compound	symmetry	system	theory	remark	result	measured
AlBiO4	P3221	-	GGA-PBE	-	cell volume per atom 16.7 A^3/atom	-
Hf2CN	P4/mmm	-	r2SCAN+rVV10	-	calculated band gap 0.00 eV	-
TaCoNiAl	P4mm	-	GGA-PBE	-	min. optical phonon freq. at Γ (imag. as negative) 135.3 cm^-1	-
Si3CGe2	P3m1	-	DFT-LDA	-	mean density of states in a window of roughly ±0.2 eV centred on EF 0.133 states/eV per atom	-
Mn2Ni	I4/mmm	-	GGA-PBE	not the ground state	density 8.536 g/cc; average nearest-neighbor distance 2.442 angstrom; lattice constant a 2.442 angstrom; lattice parameter c 10.99 angstrom; average of the 12 shortest interatomic distances from the Mn site 2.494 angstrom	-
Pb2SnTiO6	R3m	-	GGA-PBEsol	-	mh* (harmonic average over directions) 0.739 m_e; ΔE relative to Pmm2 -1.12 meV per atom	-
Ga3AlN4	Pm	+4.5% shear strain between [010] and [001]	MACE-MPA-0 (machine-learned potential)	-	strain energy per atom 7.469 meV per atom; shearing stress 4.673 GPa	-
BiSbTe3	P3m1	P = 2 GPa	DFT-LDA	doubtful: the gap is so narrow that the bands may be crossed or inverted	calculated smallest direct gap 0.044 eV	-
SnSe2	Ibam	-	r2SCAN+D3(BJ)	-	electron band mass 0.51 m_e	SnSe2 (trigonal, P-3m1): electron mass 2.9 m_e (density-of-states)
FeIrNi2	Pmm2	-	GGA-PBE	-	largest Ir–ligand distance in the first coordination shell 2.665 angstrom	-
TbFeB2C2	I4/mmm	-	GGA-PBE	-	lattice constant a 7.546 angstrom; lattice parameter c 8.113 angstrom	-
Sc2O3	R-3c	-	GGA-PBE	-	calculated smallest direct gap 4.335 eV	Sc2O3 (Ia-3): band gap 6.0 eV (approximate)
ordered NaTa0.5Nb0.5S3	Fm-3m	-	GGA-PBE	-	cell volume per atom 22.6 A^3/atom	-
CuNb2MoCo8	P-4m2	-	GGA-PBE	-	density 9.145 g/cc; average nearest-neighbor distance 2.476 angstrom; lattice constant a 4.712 angstrom; lattice parameter c 6.679 angstrom; average of the 16 shortest interatomic distances from the Cu site 2.787 angstrom	-
TaAl	P4/mmm	-	GGA-PBE	-	mean density of states in a window of roughly ±0.2 eV centred on EF 0.370 states/eV per atom; energy per atom referenced to the CuPt-type structure -155.6 meV per atom	-
Nb	-	P = 2 GPa	GGA-PBEsol	-	calculated band gap 0.00 eV	Nb (Im-3m) at ambient pressure: band gap 0 eV (a metal, no gap)
Sr3Ru2O7	I4/mmm	-	r2SCAN meta-GGA	doubtful: it includes the strain energy of another functional's geometry	formation enthalpy -2.26 eV atom⁻¹	-
TiNbN2	R-3m	-	MACE-MPA-0 (machine-learned potential)	-	ΔE relative to Pmm2 -129.6 meV per atom	-
SnGe2Te3	Cm	-	r2SCAN meta-GGA	-	lattice constant a 7.876 angstrom; lattice parameter b 4.282 angstrom; lattice parameter c 10.59 angstrom; density 6.021 g/cc; average nearest-neighbor distance 2.848 angstrom; interaxial angle β in the conventional cell 92.20 degrees	-
La2YScO6	Amm2	P = 10 GPa	HSE06 hybrid DFT	-	calculated smallest direct gap 5.188 eV	-
zinc blende ZnO	-	-	B3LYP	-	calculated band gap 2.43 eV	band gap 3.27 eV (zinc blende)
ordered W0.5Mo0.5SSe	-	sheet, uniaxial Δa/a0 = +1.6%, with a the shortest lattice vector	HSE06 hybrid DFT	-	calculated smallest direct gap 1.945 eV	-
AlN	-	under biaxial strain of +0.8% in the (11-20) plane	PET-OMat-S (machine-learned potential)	-	cell volume per atom 10.8 A^3/atom	unstrained AlN (P63mc): volume 10.43 Å³/atom (diffraction)
O'3-NaNiO2	-	-	vdW-DF2	not the ground state	maximum site-projected spin moment 0.699 Bohr magnetons	ordered moment 1 μB (monoclinic Jahn-Teller distorted layered structure, powder, for Ni, neutron diffraction)
RhSi	P21/c	-1.2% uniaxial strain along [001]	GGA-PBE	doubtful: the average over energy may be far from the value at the Fermi level itself, and can even change the other way	mean density of states in a window of roughly ±0.2 eV centred on EF 0.089 states/eV per atom	-
SnSi2O6	C222	-	mBJ	-	electron band mass 0.81 m_e	-
RbK2Mn2F7	I4/mmm	under biaxial strain of +1.5% in the (001) plane	vdW-DF	not the ground state	net spin moment 0.83 μB/atom	-
KYZn6P5	I4mm	-	GGA-PBE	-	formation enthalpy -0.34 eV atom⁻¹	-
Hf5C2N3	C2/m	under biaxial strain of -1.5% in the (001) plane	GGA-PBE	doubtful	strain energy per atom 10.21 meV per atom	-
TiSnS4	-	sheet	GGA-PBE	-	electron affinity χ 6.33 eV	-
Fe4MnO8	C2/m	-	PBE+U	-	formation enthalpy -1.51 eV atom⁻¹	-
L12 TaIr3	Pm-3m	-	GGA-PBE	without LO-TO splitting	ω_max(Γ) 171 cm^-1	-